Simulation summary

According to DFT-r2SCAN, C6 Cr1 Mo3 Ta2 (space group P3m1, #156) has a cell parameter a of 2.929 angstrom and a c-axis lattice parameter of 16.78 angstrom. When La2NiPtO6 (P21/c) is measured, a = 5.574, b = 5.63 Å (X-ray powder Rietveld, on the paper's own axes). According to DFT-r2SCAN, double perovskite La$_{2}$NiPtO$_{6}$ has a cell parameter a of 5.564 angstrom, a cell parameter along the b axis of 5.660 angstrom and a c-axis lattice parameter of 9.647 angstrom. According to DFT-r2SCAN, substitutional silver on the cadmium site in Cd1 Pb3 S2 Se2 (space group R$\bar{3}$m, #166) (1 out of 4) has a cell parameter a of 4.192 angstrom, a c-axis lattice parameter of 41.10 angstrom, an average of the 6 shortest interatomic distances from the doping site of 2.856 angstrom and a change in cell volume per atom of -0.700 %. At the DFT-r2SCAN level, Al1 Ca1 Si1 Zn2 (space group I$\bar{4}$m2, #119) shows a cell parameter a of 4.019 angstrom and a c-axis lattice parameter of 11.22 angstrom. At the DFT-r2SCAN level, substitutional tellurium on the indium site in wurtzite InSb (space group P6$_{3}$mc, #186) (25% Te-doped) shows a cell parameter a of 4.695 angstrom, a c-axis lattice parameter of 7.945 angstrom, an average of the 4 shortest interatomic distances from the doping site of 3.042 angstrom and a change in cell volume per atom of 7.677 %. At the DFT-r2SCAN level, Ge substituting for Bi in BiInO3 (space group R3c) (1 in 8) shows a cell parameter a of 5.844 angstrom, a c-axis lattice parameter of 14.67 angstrom, an average of the 6 shortest interatomic distances from the doping site of 2.296 angstrom and a change in cell volume per atom of -0.226 %. According to DFT-r2SCAN, S substituting for Cl (site 2 of 4) in AgCl (space group R3m) (1 in 16) has a cell parameter a of 4.103 angstrom, a c-axis lattice parameter of 42.35 angstrom, an average of the 4 shortest interatomic distances from the doping site of 2.394 angstrom and a change in cell volume per atom of -4.159 %. As measured, Ag3 As1 O4 (P-43n) has a = 6.12 Å (cubic (H2_1)) and a density of 6.657 g/cm³ (298 K). At the DFT-r2SCAN level, Ag3 As1 O4 (space group P$\bar{4}$3n, #218) shows a cell parameter a of 6.144 angstrom, a crystallographic density D$_{x}$ of 6.622 g/cm3, a ⟨d$_{NN}$⟩ of 1.959 angstrom and an As–neighbour distance averaged over the 4 closest atoms of 1.711 angstrom. At the DFT-PBEsol level, substitutional manganese on the iron site (site 6 of 6) in Co4 Fe6 Ni1 Pd1 (space group P4mm, #99) (16.7% Mn-doped) shows a cell parameter a of 2.780 angstrom, a c-axis lattice parameter of 17.79 angstrom, an average of the 14 shortest interatomic distances from the doping site of 2.604 angstrom and a change in cell volume per atom of 0.766 %. According to DFT-r2SCAN, Pd3 Pt3 Y2 (space group Pmmm, #47) has a cell parameter a of 4.058 angstrom, a cell parameter along the b axis of 4.091 angstrom and a c-axis lattice parameter of 8.279 angstrom. In experiments on AgInTe2 (I-42d), a = 6.42, c = 12.59 Å (chalcopyrite, 298 K) and the density is 6.12 g/cm³ (chalcopyrite, X-ray). According to DFT-r2SCAN, chalcopyrite AgInTe$_{2}$ has a cell parameter a of 6.515 angstrom, a c-axis lattice parameter of 12.84 angstrom, a crystallographic density D$_{x}$ of 5.825 g/cm3, a ⟨d$_{NN}$⟩ of 2.801 angstrom and a Te–neighbour distance averaged over the 4 closest atoms of 2.807 angstrom. At the DFT-r2SCAN level, Cd1 H1 Rb2 Sb1 (space group P2$_{1}$/m, #11) shows a cell parameter a of 7.576 angstrom, a cell parameter along the b axis of 4.767 angstrom, a c-axis lattice parameter of 10.15 angstrom, a crystallographic density D$_{x}$ of 3.886 g/cm3, a ⟨d$_{NN}$⟩ of 2.563 angstrom and an angle between the a and c axes of the conventional cell of 108.8 °. At the r2SCAN+D3(BJ) level, substitutional tellurium on the bromine site (site 1 of 2) in Br1 Cl3 Sb1 (space group P1, #1) (1 out of 6) shows a cell parameter a of 6.672 angstrom, a cell parameter along the b axis of 6.983 angstrom, a c-axis lattice parameter of 7.689 angstrom, a mean dopant–nearest-neighbour distance of 2.450 angstrom and a change in cell volume per atom of 1.120 %. At the DFT-PBEsol level, substitutional strontium on the calcium site in Ag2 Ca1 Sn1 (space group Pmmn, #59) (1 out of 8) shows a cell parameter a of 4.863 angstrom, a cell parameter along the b axis of 6.630 angstrom, a c-axis lattice parameter of 5.356 angstrom, an average of the 12 shortest interatomic distances from the doping site of 3.266 angstrom and a change in cell volume per atom of 2.127 %. In experiments on Sc2 Te3 (phase not stated), the density is 5.29 g/cm³. According to DFT-HSE06, Sc2 Te3 (space group C2/c, #15) has a cell parameter a of 7.240 angstrom, a cell parameter along the b axis of 12.40 angstrom, a c-axis lattice parameter of 7.112 angstrom, a crystallographic density D$_{x}$ of 5.217 g/cm3, a ⟨d$_{NN}$⟩ of 2.891 angstrom and an angle between the a and c axes of the conventional cell of 109.5 °. As measured, Al6 C3 N2 (R-3m) has a = 3.248 Å. At the DFT-r2SCAN level, Al6 C3 N2 (space group R$\bar{3}$m, #166) shows a cell parameter a of 3.254 angstrom and a c-axis lattice parameter of 40.23 angstrom.